With diffusion Monte Carlo on cohesion (with LDA's fixed nodes), we obtain for AsB3O6 (R3) a diffusion Monte Carlo cohesive energy of 6.04 eV per atom.

Calculations on the (112) surface of β-TaON (P21/c) with r²SCAN yield a γ_surf of 1.69 J/m^2.

Calculations on Sc2Ag3Sb3 (scandium silver antimonide) (P4mm) with r²SCAN+rVV10 yield a calculated VBM–CBM gap of 0.00 eV.

Calculations on sodium ferrite (P31c) with r²SCAN yield a max. atomic moment of 3.55 μB, a magnetisation μ0M of 0.00 T and a magnetic energy difference ΔE = E_other − EFM (lowest-energy other order) of -356 meV per magnetic atom. Measurements on NaFeO2 (R-3m) find a saturation moment per atom of 1.25 μB (in a saturating field, pulsed-field magnetization to 25 T). Measurements on NaFeO2 (β, Pna21) find an ordered moment of 4.2 μB (for Fe, 290 K).